Calculated properties

fluorite silicon dioxide, at p = 8 GPa by BKS (force field) => volume 6.7 Å3/atom; vs measured: SiO2 (P3121) at ambient pressure: volume 12.56 Å³/atom (diffraction)
ZnGeO2 (P4/nmm) by DFT-LDA => volume 12.7 Å3/atom
rhombohedral germanium monoselenide (No. 160) by GGA-PBE => volume 23.9 Å3/atom; vs measured: GeSe (Pnma): volume 22.57 Å³/atom (diffraction)
bcc gold by r²SCAN => volume 17.7 Å3/atom; vs measured: Au (Fm-3m): volume 16.96 Å³/atom (diffraction)